Computed values

HSE06 hybrid DFT predicts that HfPr2S5 (Pnma, orthorhombic) (remark: 4f levels left out) has a theoretical direct band gap of 1.79 eV, a theoretical Eg (with SOC) of 1.76 eV and a theoretical lowest direct energy gap with spin–orbit effects of 1.76 eV.
HSE06 hybrid DFT predicts that ZnCu2Sr2O2S2 (I4/mmm, tetragonal) has a theoretical direct band gap of 2.42 eV and a theoretical Eg (with SOC) of 2.28 eV. In the lab, ZnCu2Sr2O2S2 (I4/mmm) shows a band gap of 2.7 eV.
HSE06 hybrid DFT predicts that V2CaRb3F9 (P-3m1, trigonal) has a theoretical direct band gap of 3.86 eV.
HSE06 hybrid DFT predicts that Cs3LaSm2Te6 (C2/m) (remark: 4f levels left out) has a theoretical direct band gap of 2.48 eV, a theoretical Eg (with SOC) of 1.71 eV and a theoretical lowest direct energy gap with spin–orbit effects of 2.36 eV.
HSE06 hybrid DFT gives K2CuVSe4 (Fddd) a theoretical direct band gap of 2.09 eV and a theoretical Eg (with SOC) of 1.91 eV.
HSE06 hybrid DFT gives C16H12N2O4S (P-1) a theoretical direct band gap of 3.53 eV and a theoretical Eg (with SOC) of 3.29 eV.
HSE06 hybrid DFT predicts that SnAu2BaSe4 (C2221, orthorhombic) has a theoretical direct band gap of 1.39 eV, a theoretical Eg (with SOC) of 1.32 eV and a theoretical lowest direct energy gap with spin–orbit effects of 1.34 eV.
HSE06 hybrid DFT predicts that Cs2Rb2OCl2 (I4/mmm) has a theoretical direct band gap of 2.08 eV and a theoretical Eg (with SOC) of 2.08 eV.
r2SCAN+rVV10 gives TlNa3K2Br6 (C2/m, monoclinic) a theoretical direct band gap of 4.13 eV and a theoretical Eg (with SOC) of 3.58 eV.
HSE06 hybrid DFT predicts that CrAgS2 (P63/mmc, hexagonal) has a theoretical direct band gap of 2.52 eV.
HSE06 hybrid DFT gives monazite CePO4 a theoretical direct band gap of 4.64 eV.
HSE06 hybrid DFT gives Sr2YTaO6 (C2/m) a theoretical direct band gap of 5.49 eV, a theoretical Eg (with SOC) of 5.33 eV and a theoretical lowest direct energy gap with spin–orbit effects of 5.43 eV. Measurements on Sr2YTaO6 (P21/c) find a band gap of 4.7 eV (powder, diffuse reflectance) and an optical gap of 4.7 eV (at room temperature, from the onset of optical absorption).
HSE06 hybrid DFT predicts that FeLiF5 (C2/c, monoclinic) has a theoretical direct band gap of 3.24 eV.
HSE06 hybrid DFT predicts that SnCsIF2 (Pm, monoclinic) has a theoretical direct band gap of 3.61 eV, a theoretical Eg (with SOC) of 3.54 eV and a theoretical lowest direct energy gap with spin–orbit effects of 3.55 eV.
HSE06 hybrid DFT predicts that ThCe3O8 (Pm-3m, cubic) has a theoretical direct band gap of 3.37 eV, a theoretical Eg (with SOC) of 3.11 eV and a theoretical lowest direct energy gap with spin–orbit effects of 3.26 eV.
HSE06 hybrid DFT predicts that KNF6 (R-3m) has a theoretical direct band gap of 4.43 eV and a theoretical Eg (with SOC) of 4.32 eV.
r2SCAN+rVV10 predicts that SnHgNa2I6 (R3, rhombohedral) has a theoretical direct band gap of 2.01 eV and a theoretical Eg (with SOC) of 1.86 eV.
HSE06 hybrid DFT gives C17H12Cl2N2O2Pb (P-1, triclinic) a theoretical direct band gap of 3.57 eV, a theoretical Eg (with SOC) of 3.49 eV and a theoretical lowest direct energy gap with spin–orbit effects of 3.53 eV.
HSE06 hybrid DFT gives K2SbCl5 (P21/c, monoclinic) a theoretical direct band gap of 4.24 eV, a theoretical Eg (with SOC) of 4.14 eV and a theoretical lowest direct energy gap with spin–orbit effects of 4.16 eV.
HSE06 hybrid DFT predicts that AcBr2F (R3m, rhombohedral) has a theoretical direct band gap of 5.55 eV, a theoretical Eg (with SOC) of 5.20 eV and a theoretical lowest direct energy gap with spin–orbit effects of 5.42 eV.
HSE06 hybrid DFT gives Np2UTl3Te6 (C2/m, monoclinic) a theoretical direct band gap of 1.39 eV.
HSE06 hybrid DFT gives C9H12CuN2O7 (P-1, triclinic) a theoretical direct band gap of 4.22 eV.
GW (G0W0 from r2SCAN) predicts that TiCaTeO6 (P312, trigonal) has a theoretical direct band gap of 5.31 eV, a QP weight at the VBM of 0.75, a QP renormalization factor Z_CBM of 0.77, a theoretical Eg (with SOC) of 4.98 eV and a theoretical lowest direct energy gap with spin–orbit effects of 5.30 eV.
GW (G0W0 from r2SCAN) gives MoTeSe (R3m) a theoretical direct band gap of 1.59 eV, a QP weight at the VBM of 0.73, a QP renormalization factor Z_CBM of 0.75, a theoretical Eg (with SOC) of 1.03 eV and a theoretical lowest direct energy gap with spin–orbit effects of 1.46 eV.
HSE06 hybrid DFT predicts that elpasolite InNaRb2F6 has a theoretical direct band gap of 7.80 eV and a theoretical Eg (with SOC) of 7.77 eV.
HSE06 hybrid DFT gives RuC3O3Br2 (C2/m, monoclinic) a theoretical direct band gap of 3.50 eV and a theoretical Eg (with SOC) of 3.40 eV.
HSE06 hybrid DFT gives Cd2BaSb2 (P-3m1, trigonal) a theoretical direct band gap of 0.55 eV, a theoretical Eg (with SOC) of 0.29 eV and a theoretical lowest direct energy gap with spin–orbit effects of 0.32 eV.
r2SCAN+U predicts that GaCuLaSrO5 (Cc, monoclinic) has a theoretical direct band gap of 2.07 eV.
HSE06 hybrid DFT gives Ag2Bi2NpS6 (C2/m) a theoretical direct band gap of 1.55 eV.
HSE06 hybrid DFT predicts that BiCsTeO6 (P312, trigonal) has a theoretical direct band gap of 3.15 eV, a theoretical Eg (with SOC) of 3.04 eV and a theoretical lowest direct energy gap with spin–orbit effects of 3.17 eV.
r2SCAN meta-GGA predicts that Sn4AuK3 (Pmmn, orthorhombic) has a theoretical direct band gap of 0.75 eV and a theoretical Eg (with SOC) of 0.60 eV.
HSE06 hybrid DFT gives Na2CaPuBr8 (P2/m) a theoretical direct band gap of 1.37 eV.